When w-BN (uniaxial ε_[0001] = +1.5%, ε⊥ = 0) is calculated with GW (G0W0 from PBE), the calculated minimum direct band gap is 10.07 eV. In experiments on BN (hexagonal (layered), P63/mmc), the smallest direct gap is 6.42 eV (film, 300 K, photocurrent excitation spectroscopy).
When O4 Si1 Sn1 (space group No. 65) ([001] axis strained uniaxially by +0.5%) is calculated with GW (G0W0 from PBE), the calculated minimum direct band gap is 3.653 eV.
When Li2 Nb1 O6 Ta1 (space group No. 146) (+1.2% biaxial strain parallel to (0001)) is calculated with HSE06, the calculated minimum direct band gap is 5.005 eV.
We ran PBE0@PBE on Cd1 Mg1 Te2 (space group No. 115) ([001] axis strained uniaxially by -2.4%) and found that its calculated minimum direct band gap is 2.899 eV.
We ran HSE06 on Ga1 Mg2 P4 V1 (space group No. 82) (+2% biaxial strain parallel to (100)) and found that its calculated minimum direct band gap is 1.172 eV.
We ran HSEsol on ZnS (space group P63mc) (at 12 GPa) and found that its calculated minimum direct band gap is 3.942 eV. In the lab, ZnS (4H, P63mc) at ambient pressure shows a band gap of 3.85 eV.
When Sc2InN3 (space group Immm) is calculated with r2SCAN, the calculated minimum direct band gap is 2.057 eV.
When Hf2 O8 Ti1 Zr1 (space group No. 115) (pressure: 3 GPa) is calculated with PBE, the calculated minimum direct band gap is 2.313 eV.
We ran mBJ on Al1 Ga3 O6 (space group No. 8) and found that its calculated minimum direct band gap is 4.873 eV. In experiments on Al0.5Ga1.5O3 (alloy, monoclinic beta, C2/m), the band gap is 5.15 eV (film, XPS energy loss onset).
We ran HSE06@PBE on fluorite-type SiO2 (space group No. 225) and found that its calculated minimum direct band gap is 3.581 eV. In experiments on SiO2 (P42/mnm), the optical gap is 8.75 eV (single crystal, 290 K, optical absorption threshold).
When 3C-SiC ([001] axis strained uniaxially by +1.2%) is calculated with GW (G0W0 from PBE), the calculated minimum direct band gap is 5.591 eV. In experiments on unstrained SiC (3C, F-43m), the smallest direct gap is 6.0 eV (298 K).
We ran HSE06@PBE on rutile HfO2 (-0.8% biaxial strain parallel to (001)) and found that its calculated minimum direct band gap is 5.904 eV. In the lab, unstrained HfO2 (monoclinic, P21/c) shows a smallest direct gap of 5.61 eV (powder, 300 K, diffuse reflectance).